Simulation summary

Experiment gives CeB6 (Pm-3m) an ordered moment of 0.7 μB (CaB6 type, for Ce, 1.3 K). vdW-DF3-opt2 gives CeB6 in Pm-3m a Ce spin moment of 0.68 Bohr magnetons.
As measured, GaAgS2 (I-42d) has a static permittivity of 8.41 (average over crystal directions). DFT-PBEsol gives chalcopyrite GaAgS2 a static dielectric constant κ of 10.3.
When Lu2O3 (Ia-3) is measured, the bulk modulus is 139 GPa (293 K). r2SCAN, Reuss's bound at 300 K predicts that cubic Lu2O3 has a compression modulus of 158 GPa.
HSEsol gives ZnLiPO4 in Cc a calculated VBM–CBM gap of 6.30 eV.
vdW-DF-cx gives CuV2S4 in Fd-3m an average volume per atom of 16.4 Å³ per atom.
In the lab, SnFeRh2 (I4/mmm) shows a = 4.15, c = 6.912 Å (tetragonally distorted Heusler, 293 K). PBE+D3 predicts that tetragonal Heusler SnFeRh2 has a cell parameter a of 4.100 angstrom and a unit-cell parameter c of 7.028 angstrom.
As measured, SiP2 (Pnma) has an optical gap of 2.06 eV (5.5 K, A-exciton photoluminescence). SCAN gives cubic SiP2 a calculated VBM–CBM gap of 0.00 eV.
PET-OMat (a learned potential that was trained on PBE), at its own relaxed structure and not DFT's gives half-Heusler SnPdHf a heat of formation of -0.72 eV/atom.
DFT-PBEsol predicts that L12 PdAu3 in Pm-3m has an average volume per atom of 16.3 Å³ per atom.
HLE17 gives Pb7O4(BO3)Br3 in C2/c (on the r2SCAN structure) a calculated VBM–CBM gap of 2.67 eV.
Measurements on WAl6Ca4O16 (I-43m) find a = 9.29 Å (diffraction). r2SCAN0 predicts that aluminate sodalite WAl6Ca4O16 in I-43m has a cell parameter a of 9.324 angstrom.
Experimentally, NdIr2 (Fd-3m) has a formation enthalpy of -202.8 kJ/mol (powder, direct synthesis calorimetry). r2SCAN+D3 gives NdIr2 in Fd-3m a heat of formation of -0.77 eV/atom.
DFT-HSE06 predicts that spinel Cr2MnS4 in Fd-3m has a calculated lowest direct bandgap of 2.52 eV.
DFT-r2SCAN predicts that cubic Laves phase Co2Hf has a Hf spin moment of 0.27 Bohr magnetons.
HSEsol predicts that green phase CuDy2BaO5 (remark: in its own antiferromagnetic order; 4f moments left out) has a magnetic moment per atom of 0.00 μB per atom.
When Ni13Nd3B2 (P6/mmm) is measured, the Debye temperature is 285.9 K (calorimetric). rev-vdW-DF2 gives Ni13Nd3B2 in P6/mmm a longitudinal sound velocity of 5.42 km s⁻¹, a transverse sound velocity vt of 2.89 km s⁻¹ and a Debye characteristic temperature of 408 K.
vdW-DF3-opt2 gives CeIr2 in Fd-3m a magnetic moment per atom of 0.00 μB per atom.
Experimentally, HoPO4 (I41/amd) has a Young's modulus of 170 GPa (polycrystal, 98% dense) and a Poisson's ratio of 0.299 (polycrystal, 98% dense). PBE0 predicts that zircon-type HoPO4 has an orientation-averaged shear modulus G of 68.8 GPa, a Young's modulus (isotropic average) of 179 GPa, a Poisson's ratio (polycrystalline average) of 0.304, a C11 of 280 GPa, a C12 of 30.3 GPa and a C13 of 102 GPa.
optB86b-vdW gives Pd2HfGa in Fm-3m a heat of formation of -0.73 eV/atom.
As measured, MgTe (P63mc) has a volume of 33.00 Å³/atom (diffraction). vdW-DF2 predicts that wurtzite MgTe has an average volume per atom of 35.9 Å³ per atom.
DFT-PBEsol gives VCuRb2S4 in Fddd a heat of formation of -1.04 eV/atom.
As measured, Ba2MgWO6 (Fm-3m) has a volume of 13.35 Å³/atom (diffraction). AM05 predicts that double perovskite Ba2MgWO6 in Fm-3m has an average volume per atom of 13.2 Å³ per atom.
DFT-r2SCAN gives rock-salt NbC (remark: the same as without the splitting, since it is a metal in r²SCAN) a maximum phonon frequency at Γ with the non-analytical term correction of 511 cm^-1.
Experimentally, SnO (P4/nmm) has a smallest direct gap of 2.5 eV. PBE0 gives romarchite (SnO) a calculated lowest direct bandgap of 3.34 eV.